Calculated properties

KCdSbCl6 (P312) was studied in SevenNet-0+D3(BJ) (machine-learned potential), where its bulk modulus equals 19 GPa.
Within PET-OMAD-S (machine-learned potential), HfSn<sub>3</sub>O<sub>8</sub> (C2/m) (remark: without LO-TO splitting) is found to have a highest optical phonon frequency at Γ of 739 cm-1.
Within r²SCAN, Y<sub>3</sub>AsS<sub>2</sub> (P-3m1) is found to have a V/N of 22.3 Å^3/atom.
Within HSE, MgRuNiAl (F-43m) (remark: without LO-TO splitting) is found to have a highest optical phonon frequency at Γ of 356 cm-1.
Within N12, Ta<sub>2</sub>Pt (I4/mmm) is found to have a V/N of 16.6 Å^3/atom.
aluminum selenide (Al<sub>2</sub>Se<sub>3</sub>) (R-3m) was studied in TPSSh, where its computed energy gap equals 1.16 eV. Measurements on Al2Se3 (wurtzite, P63mc) find a band gap of 3.1 eV (298 K).
WSi (P2<sub>1</sub>3) was studied in r²SCAN, where its D(E) averaged from about 0.2 eV below to about 0.2 eV above E<sub>F</sub> equals 0.543 states/eV per atom.
V<sub>2</sub>SiO<sub>5</sub> (I4<sub>1</sub>/amd) (uniaxial strain ε = -1.5% along [001]) was studied in HSE, where its maximum spin magnetic moment on a single atom equals 1.882 Bohr magnetons.
H2GaBr5 (P1) was studied in rVV10, where its bulk modulus equals 9 GPa.
Within GGA-PBEsol, CuInSb (P2<sub>1</sub>/m) is found to have a V/N of 21.4 Å^3/atom.
Zn<sub>3</sub>HfTi<sub>2</sub>N<sub>6</sub> (C2/m) was studied in GGA-PBEsol (remark: without LO-TO splitting), where its highest optical phonon frequency at Γ equals 665 cm-1.
Within GGA-PBEsol, Sn<sub>5</sub>Si<sub>2</sub>C (Cmm2) (remark: without LO-TO splitting) is found to have a highest optical phonon frequency at Γ of 738 cm-1.
LaRuBN (P4/nmm) was studied in r²SCAN+rVV10, where its formation energy per atom equals -1.06 eV atom⁻¹.
PbCdSSe (P3m1) was studied in r²SCAN (remark: doubtful), where its m<sub>e</sub>* equals 0.24 m_0.
Within MACE-MPA-0 (machine-learned potential), Ga<sub>3</sub>Bi<sub>3</sub>TeSe<sub>5</sub> (Cm) is found to have a Hill-averaged shear modulus G<sub>H</sub> of 14.90 GPa, a modulus of elasticity (Hill average) of 38.77 GPa, a maximum zone-centre vibrational frequency of the computational cell of 128.9 cm-1, a ΔH<sub>mix</sub> relative to GaBiTe<sub>2</sub> (R-3m) and GaBiSe<sub>2</sub> (R-3m) of 5.621 meV atom⁻¹, a Poisson's ratio (Hill) of 0.301 and a polycrystalline P-wave velocity of 2.806 km/s.
PdNb<sub>2</sub>S<sub>4</sub>Se<sub>2</sub> (C2/m) (uniaxial strain ε = -1% along [010]) was studied in r²SCAN+D3(BJ) (remark: without LO-TO splitting), where its highest optical phonon frequency at Γ equals 383 cm-1.
InGa<sub>2</sub>Al (R-3m) was studied in HSE, where its D(E) averaged from about 0.2 eV below to about 0.2 eV above E<sub>F</sub> equals 0.367 states/eV per atom and its average band velocity magnitude at E<sub>F</sub> equals 12.17 10⁵ m/s.
Within r²SCAN, Nb2Os (P-3m1) (remark: without LO-TO splitting) is found to have a highest optical phonon frequency at Γ of 251 cm-1.
Within rMS-RPBEl, MgLuZn (P-62m) is found to have a V/N of 21.6 Å^3/atom.
w-indium nitride (uniaxial strain ε = -1.6% along [11-20]) was studied in vdW-DF2 (remark: without LO-TO splitting), where its highest optical phonon frequency at Γ equals 508 cm-1. Measurements on InN (F-43m) find a highest zone-centre phonon of 457 cm⁻¹ (film, Raman scattering).
Within r²SCAN+D3(BJ), Nb<sub>2</sub>V<sub>3</sub>Al (R-3m) is found to have a D(E) averaged from about 0.4 eV below to about 0.4 eV above E<sub>F</sub> of 1.021 states/eV per atom.
Within GGA-PBEsol, Cu<sub>6</sub>AuAl (P-6m2) is found to have a formation energy per atom of -0.11 eV atom⁻¹.
Within optPBE-vdW, Y<sub>3</sub>RhIn<sub>2</sub>Al<sub>3</sub> (P-62m) is found to have a V/N of 22.1 Å^3/atom.
cadmium hafnate (CdHfO<sub>3</sub>) (R-3) (in the unit cell of CaHfO<sub>3</sub>) was studied in r²SCAN+D3(BJ)-ATM, where its average electronic part of the relative permittivity equals 4.301, its directionally averaged long-wavelength refractive index equals 2.074 and its birefringence Δn (n<sub>e</sub> − n<sub>o</sub>) equals -0.067.